Formula  Symmetry  Case  expt.  Theory  Result
wurtzite BeS  -  -  -  PBE  elastic stiffness constant C33 214.4 GPa; elastic stiffness constant C44 55.29 GPa; ν_VRH 0.216; speed of sound (longitudinal, polycrystalline) 8.757 km/s; v_t (polycrystal) 5.273 km/s; Debye temperature from elastic wave velocities 711.9 K
Ag-Cu-In compound Ag₂CuIn  I4̄m2  -  -  PBEsol  elastic stiffness constant C33 126.3 GPa; elastic stiffness constant C44 49.09 GPa; unscreened plasma energy averaged over polarisation directions 8.735 eV; bare in-plane plasma frequency ω_p,ab 8.774 eV; c-axis unscreened plasma energy 8.656 eV; direction-averaged ρλ 8.408 10⁻¹⁶ Ω m²
Nb₂W₂C₃ (niobium tungsten carbide)  I4/mmm  -  -  PBEsol  elastic stiffness constant C33 591.9 GPa; elastic stiffness constant C44 135.9 GPa; ν_VRH 0.260; speed of sound (longitudinal, polycrystalline) 6.734 km/s; v_t (polycrystal) 3.834 km/s; Debye temperature from elastic wave velocities 557.7 K
NbTa₂CN₂  P6̄m2  -  -  r2SCAN  elastic stiffness constant C33 836.9 GPa; elastic stiffness constant C44 186.8 GPa; ν_VRH 0.230; speed of sound (longitudinal, polycrystalline) 7.045 km/s; v_t (polycrystal) 4.175 km/s; Debye temperature from elastic wave velocities 618.8 K
MgZnTe₂ (magnesium zinc telluride)  R3m  -  -  PBEsol  elastic stiffness constant C33 75.98 GPa; elastic stiffness constant C44 13.03 GPa; ν_VRH 0.330; speed of sound (longitudinal, polycrystalline) 3.690 km/s; v_t (polycrystal) 1.857 km/s; Debye temperature from elastic wave velocities 198.2 K
Lu  P6₃/mmc  -  C33 80.86 GPa (hcp, single crystal, 300 K), C44 26.8 GPa (295 K, measured values compiled by Hearmon)  PBEsol  elastic stiffness constant C33 101.0 GPa; elastic stiffness constant C44 34.89 GPa; unscreened plasma energy averaged over polarisation directions 4.406 eV; bare in-plane plasma frequency ω_p,ab 3.727 eV; c-axis unscreened plasma energy 5.520 eV; direction-averaged ρλ 9.366 10⁻¹⁶ Ω m²
Cd₂ZnS₃ (cadmium zinc sulfide)  I4̄m2  -  -  PBEsol  elastic stiffness constant C33 86.27 GPa; elastic stiffness constant C44 29.81 GPa; ν_VRH 0.356; speed of sound (longitudinal, polycrystalline) 4.499 km/s; v_t (polycrystal) 2.130 km/s; Debye temperature from elastic wave velocities 251.5 K
D022 NbAl₃  -  -  -  PBEsol  elastic stiffness constant C33 284.9 GPa; elastic stiffness constant C44 110.2 GPa; ν_VRH 0.176; speed of sound (longitudinal, polycrystalline) 7.814 km/s; v_t (polycrystal) 4.901 km/s; Debye temperature from elastic wave velocities 642.4 K
rhombohedral LiNbO₃  R3c  at 16 GPa  LiNbO3 (R3c) at ambient pressure: C33 245 GPa (single crystal), C44 60.2 GPa, Poisson's ratio 0.25, longitudinal speed of sound 6570 m/s, or 6.57 km/s, transverse speed of sound 3600 m/s (single crystal, quasi-shear wave, about 5 deg from Z axis in Y-Z plane), Debye temperature 503 K  PBEsol  elastic stiffness constant C33 293.4 GPa; elastic stiffness constant C44 87.11 GPa; ν_VRH 0.300; speed of sound (longitudinal, polycrystalline) 7.450 km/s; v_t (polycrystal) 3.981 km/s; Debye temperature from elastic wave velocities 626.7 K
MoZr₃N₄ (molybdenum zirconium nitride)  P6̄m2  -  -  PBEsol  elastic stiffness constant C33 504.1 GPa; elastic stiffness constant C44 96.36 GPa; ν_VRH 0.322; speed of sound (longitudinal, polycrystalline) 7.422 km/s; v_t (polycrystal) 3.800 km/s; Debye temperature from elastic wave velocities 566.0 K
HfNb₃N₄ (hafnium niobium nitride)  P6̄m2  -  -  PBEsol  elastic stiffness constant C33 652.6 GPa; elastic stiffness constant C44 179.1 GPa; ν_VRH 0.245; speed of sound (longitudinal, polycrystalline) 7.677 km/s; v_t (polycrystal) 4.464 km/s; Debye temperature from elastic wave velocities 670.0 K
YTlTe₂ (yttrium thallium telluride)  R3̄m  -  -  PBEsol  elastic stiffness constant C33 59.63 GPa; elastic stiffness constant C44 31.33 GPa; ν_VRH 0.248; speed of sound (longitudinal, polycrystalline) 3.059 km/s; v_t (polycrystal) 1.771 km/s; Debye temperature from elastic wave velocities 182.5 K
defect chalcopyrite HgAl2Se4  I-4  -  -  PBEsol  elastic stiffness constant C33 53.70 GPa; elastic stiffness constant C44 29.62 GPa; ν_VRH 0.267; speed of sound (longitudinal, polycrystalline) 3.450 km/s; v_t (polycrystal) 1.945 km/s; Debye temperature from elastic wave velocities 219.3 K
Ti2NbAl5  P4/mmm  -  -  r2SCAN  elastic stiffness constant C33 228.6 GPa; elastic stiffness constant C44 106.7 GPa; ν_VRH 0.220; speed of sound (longitudinal, polycrystalline) 7.533 km/s; v_t (polycrystal) 4.514 km/s; Debye temperature from elastic wave velocities 590.9 K
wurtzite ZnO  P63mc  +1% biaxial strain in the (0001) plane  unstrained ZnO (P63mc): C33 210.9 GPa (single crystal, 300 K); unstrained ZnO (wurtzite, P63mc): C44 44.3 GPa; unstrained ZnO (zincite, P63mc): Poisson's ratio 0.357 (polycrystal, 298 K, 99% dense, ultrasonic interferometry), longitudinal speed of sound 6.4 km/s  PBEsol  elastic stiffness constant C33 197.6 GPa; elastic stiffness constant C44 37.16 GPa; strain energy per atom 1.122 meV per atom; mean in-plane stress σ_∥ (positive = tensile) 2.128 GPa; ν_VRH 0.369; speed of sound (longitudinal, polycrystalline) 5.850 km/s
NaFeAs  P4/nmm  -  -  PBEsol  elastic stiffness constant C33 57.29 GPa; elastic stiffness constant C44 28.28 GPa; ν_VRH 0.226; speed of sound (longitudinal, polycrystalline) 4.437 km/s; v_t (polycrystal) 2.639 km/s; Debye temperature from elastic wave velocities 337.9 K
Nb₄Ru₂CN  P3̄m1  -  -  r2SCAN  elastic stiffness constant C33 457.3 GPa; elastic stiffness constant C44 56.17 GPa; ν_VRH 0.355; speed of sound (longitudinal, polycrystalline) 6.338 km/s; v_t (polycrystal) 3.001 km/s; Debye temperature from elastic wave velocities 419.7 K
TiNbN₂ (titanium niobium nitride)  P3̄m1  -  -  r2SCAN  elastic stiffness constant C33 660.7 GPa; elastic stiffness constant C44 112.5 GPa; ν_VRH 0.273; speed of sound (longitudinal, polycrystalline) 8.758 km/s; v_t (polycrystal) 4.896 km/s; Debye temperature from elastic wave velocities 751.0 K
MgCdS₂ (magnesium cadmium sulfide)  P3m1  -  -  PBEsol  elastic stiffness constant C33 88.99 GPa; elastic stiffness constant C44 15.24 GPa; ν_VRH 0.369; speed of sound (longitudinal, polycrystalline) 4.836 km/s; v_t (polycrystal) 2.206 km/s; Debye temperature from elastic wave velocities 257.9 K
TaSiC₂  P3m1  -  -  PBEsol  elastic stiffness constant C33 412.3 GPa; elastic stiffness constant C44 53.71 GPa; ν_VRH 0.314; speed of sound (longitudinal, polycrystalline) 6.499 km/s; v_t (polycrystal) 3.381 km/s; Debye temperature from elastic wave velocities 490.1 K
ScInN2  P-4m2  +1% biaxial strain in the (001) plane  -  PBEsol  elastic stiffness constant C33 151.8 GPa; elastic stiffness constant C44 62.29 GPa; strain energy per atom 1.046 meV per atom; mean in-plane stress σ_∥ (positive = tensile) 1.207 GPa; ν_VRH 0.354; speed of sound (longitudinal, polycrystalline) 6.112 km/s
Cd₂MgS₃ (cadmium magnesium sulfide)  P3m1  -  -  PBEsol  elastic stiffness constant C33 94.35 GPa; elastic stiffness constant C44 15.39 GPa; ν_VRH 0.367; speed of sound (longitudinal, polycrystalline) 4.594 km/s; v_t (polycrystal) 2.108 km/s; Debye temperature from elastic wave velocities 245.1 K
MgZnO₂ (magnesium zinc oxide)  R3m  -  -  PBEsol  elastic stiffness constant C33 221.9 GPa; elastic stiffness constant C44 35.64 GPa; ν_VRH 0.357; speed of sound (longitudinal, polycrystalline) 6.648 km/s; v_t (polycrystal) 3.134 km/s; Debye temperature from elastic wave velocities 460.9 K
BeZnSeTe  R3m  -1% biaxial strain in the (0001) plane  -  PBEsol  elastic stiffness constant C33 132.6 GPa; elastic stiffness constant C44 29.63 GPa; strain energy per atom 2.252 meV per atom; mean in-plane stress σ_∥ (positive = tensile) -1.360 GPa; ν_VRH 0.279; speed of sound (longitudinal, polycrystalline) 4.613 km/s